PdPt3Te4 in C2/m by DFT (LDA) -> density of electronic states g(E) within roughly 0.4 eV on either side of the Fermi level 0.534 states/eV per atom
PtIrSi in P4/nmm by hybrid DFT (HSE06) -> lowest ω_opt(Γ) (< 0 if imaginary) 29.44 cm-1
orthorhombic Ba2SrO3 in Cmcm, #63, at 3 GPa by r2SCAN+D3(BJ)+SOC -> cell volume per atom 18 Å^3/atom
wurtzite BP, +2.25% biaxial strain in the (11-20) plane, other dimensions held by WC -> computed minimum direct band gap 2.497 eV; vs lab value: BP (F-43m): smallest direct gap 4.25 eV (film, photo- and electroreflectance)
RaO in P63/mmc by r2SCAN-L -> cell volume per atom 23 Å^3/atom
hexagonal NaBrF2 in P6_3/mmc, #194, -1.5% uniaxial strain along [0001], other dimensions held by DFT (r2SCAN) -> mean nearest-neighbor separation 2.079 Å, shortest Br nearest-neighbour distance 1.986 Å, maximum first-shell bond length around bromine 1.986 Å
rhombohedral ordered CdSe0.6Te0.4 in R3m, #160, +0.75% uniaxial strain along [0001] by MACE-MPA-0 (machine-learned potential) -> lowest ω_opt(Γ) (< 0 if imaginary) 21.95 cm-1
orthorhombic TiAuB in Cmcm, #63 by DFT-PBEsol -> bulk modulus 208 GPa
cubic Mg2AuAg in Fm-3m, #225 by PET-OMAD-S (machine-learned potential) -> cell volume per atom 17 Å^3/atom
hcp Ar in P6_3/mmc, #194, at 2 GPa by PBEsol+D3(BJ) (remark: without LO-TO splitting) -> highest-frequency Γ mode without LO–TO splitting 133 cm-1
orthorhombic MnCo2Sn3 in Cmmm, #65, -1% biaxial strain in the (100) plane by DFT (r2SCAN) -> lowest ω_opt(Γ) (< 0 if imaginary) 91.96 cm-1
cubic CdAgRhH6 in F-43m, #216 by PET-OMAD-S (machine-learned potential) -> shear modulus (VRH average) 16.58 GPa, aggregate Young's modulus Y (VRH) 46.48 GPa, elastic stiffness constant C11 103.1 GPa, elastic stiffness constant C12 66.51 GPa, elastic stiffness constant C44 15.53 GPa, isotropic Poisson ratio (VRH) 0.402
tetragonal SrTiSb in I4/mmm, #139, +1% biaxial strain in the (110) plane by OFR2 -> cell volume per atom 27 Å^3/atom
tetragonal BeAg2SnTe4 in I-42m, #121 by DFT (r2SCAN) -> density of electronic states g(E) within roughly 0.2 eV on either side of the Fermi level 0.100 states/eV per atom
2H-WTe2, +2.4% biaxial strain in the (0001) plane by DFT (LDA) -> computed bandgap energy 0.6 eV; vs lab value: WTe2 (6-layer polytype, Pmn21): band gap 0.03 eV (film, doped, 2 layers, 10 K, ARPES)
hexagonal Ti5Ta in P-62m, #189 by PET-OMAD-S (machine-learned potential) (remark: doubtful: the cell is unstable against strain in DFT) -> elastic stiffness constant C44 44.23 GPa, isotropic Poisson ratio (VRH) 0.309, longitudinal wave velocity of the polycrystalline aggregate 5.316 km/s, shear sound speed (polycrystalline) 2.794 km/s, θ_D from the mean sound velocity 362.5 K
In2GaP3 in I-4m2, -2.25% biaxial strain in the (001) plane, other dimensions held by hybrid DFT (HSE06) -> computed bandgap energy 1.9 eV
Rb2AuCuSe2 in C2/m, -2% uniaxial strain along [001] by r2SCAN+D3(BJ)-ATM+SOC -> total energy per atom referenced to zero strain 2.004 meV per atom, stress along the uniaxial loading direction (positive for tension) -0.998 GPa
orthorhombic MgZnSSe in Pmm2, #25 by CHGNet 0.3.0 (machine-learned potential) -> cell volume per atom 23 Å^3/atom
monoclinic InGaS2Te in Cc, #9 by r2SCAN+D3(BJ) -> formation energy from the elements -0.7 eV/atom
rhombohedral Hf2GaC in R-3m, #166 by hybrid DFT (HSE06) (remark: without LO-TO splitting) -> highest-frequency Γ mode without LO–TO splitting 610 cm-1
ZrS3 in P21/m, -1% uniaxial strain along [100] by HSE06+D3 -> computed minimum direct band gap 2.063 eV, total energy per atom referenced to zero strain 0.763 meV per atom, stress along the uniaxial loading direction (positive for tension) -1.082 GPa; vs lab value: unstrained ZrS3 (ZrSe3 type, P21/m): smallest direct gap 2.57 eV (single crystal, E perpendicular to b, optical absorption)
TiNb2CN2 in Amm2 by rMS-RPBEl -> density of electronic states g(E) within roughly 0.2 eV on either side of the Fermi level 0.692 states/eV per atom
tetragonal Ba5Bi2O2 in P4/mmm, #123 by MACE-MPA-0 (machine-learned potential) -> cell volume per atom 35 Å^3/atom
cubic Rb2NaCaF6 in Fm-3m, #225 by optB88-vdW (remark: doubtful: a missing or small moment may come from starting with too little spin, or none) -> density of electronic states g(E) within roughly 0.2 eV on either side of the Fermi level 2.068 states/eV per atom
monoclinic CuAgGa2Br8 in C2, #5 by MS-PBEl -> computed bandgap energy 2.1 eV
Y2Rh4AlGa3 in Amm2 by MACE-MPA-0 (machine-learned potential) -> formation energy from the elements -0.8 eV/atom
tetragonal InAuSb2 in P-4m2, #115 by DFT (r2SCAN) -> calculated density 7.269 g/cc, mean nearest-neighbor separation 2.725 Å, a-axis length 4.719 Å, unit cell dimension c 11.40 Å, average distance from the Au site to its 4 nearest neighbors 2.662 Å
trigonal Sc2O2S in P-3m1, #164 by AM05 -> harmonic average of the effective mass of holes over crystal directions 0.686 m_e
tetragonal NaAgAl2S4 in I-4, #82 by vdW-DF3-opt2 -> formation energy from the elements -1.1 eV/atom
D03 Fe3Ga in Fm-3m, #225, +6.75% shear strain between [001] and [110] by r2SCAN+rVV10 -> density of electronic states g(E) within roughly 0.2 eV on either side of the Fermi level 0.692 states/eV per atom, average v_F 3.605 10⁵ m/s, spin polarization ratio near the Fermi energy -51.68 %, maximum atom-resolved spin moment 2.666 Bohr magnetons, total energy per atom referenced to zero strain 12.69 meV per atom, shear stress 6.443 GPa; vs lab value: unstrained Fe3Ga (Fm-3m): ordered moment 1.5 μB (for Fe, 298 K, site A)
AgInSnS4 in I-4 by hybrid DFT (HSE06) -> computed bandgap energy 2.3 eV